## Al6AuCo (space group P-6m2)
RPBE results
DOS within ~0.2 eV of EF: 0.570 states/eV per atom

## AlInAsSb (space group Pmm2), at a pressure of 2 GPa
DFT-PBE results
DOS within ~0.2 eV of EF: 0.403 states/eV per atom

## Ni3Sn2Bi2 (space group Cm), +1% uniaxial strain along [100]
DFT-r2SCAN results
DOS within ~0.2 eV of EF: 0.486 states/eV per atom

## HfWTe4, two-dimensional crystal, with the lattice vectors of WMoTe4
DFT-r2SCAN results
DOS within ~0.2 eV of EF: 0.464 states/eV per atom

## ReSSe (space group R3m)
r2SCAN+rVV10 results
DOS within ~0.2 eV of EF: 0.665 states/eV per atom
⟨vF⟩: 3.669 10⁵ m/s

## Co3Mn (space group P4/mmm)
DFT-PBEsol results
DOS within ~0.2 eV of EF: 1.219 states/eV per atom
⟨vF⟩: 2.007 10⁵ m/s
degree of spin polarisation around EF: -26.43 %
maximum local spin moment: 2.935 μ_B
Drude plasma energy ħω_p averaged over directions: 4.422 eV
bare in-plane plasma frequency ωp,ab: 4.607 eV
experimental value: Co0.75Mn0.25 (alloy, Fm-3m): ordered moment = 0.6 μB (for Co, average moment)

## Sr2TiNbO6 (space group P4/mmm), -1.6% biaxial strain in the (110) plane
DFT-PBEsol results
DOS within ~0.2 eV of EF: 0.202 states/eV per atom
strain energy: 8.758 meV per atom
average in-plane stress (tensile positive): -7.013 GPa

## B2NAs (space group C2/m), (001) biaxial strain, ε = -2%
vdW-DF-C09 results
remark: doubtful
DOS within ~0.2 eV of EF: 0.118 states/eV per atom